{"compound": "WMoS₄", "space_group": "P6̄m2", "system": "at 3 GPa", "method": "PBE+D3(BJ)", "computed minimum direct band gap [eV]": 1.615, "measured": "WMoS4 (alloy, P63/mmc) at ambient pressure: smallest direct gap 1.85 eV (photoluminescence)"}
{"compound": "ZnPb₃O₄", "space_group": "P4mm", "method": "r2SCAN+D3(BJ)", "CBM effective mass [mₑ]": 0.46}
{"compound": "Fe₇Co", "space_group": "P2/m", "method": "MEAM (force field)", "remark": "without LO-TO splitting", "ω_max(Γ) [cm-1]": 296}
{"compound": "BiTaO₄", "space_group": "I4₁/a", "method": "HSE06@PBE", "computed band gap Eg [eV]": 4.7, "measured": "BiTaO4 (P-1): band gap 3.06 eV (powder, UV-vis diffuse reflectance)"}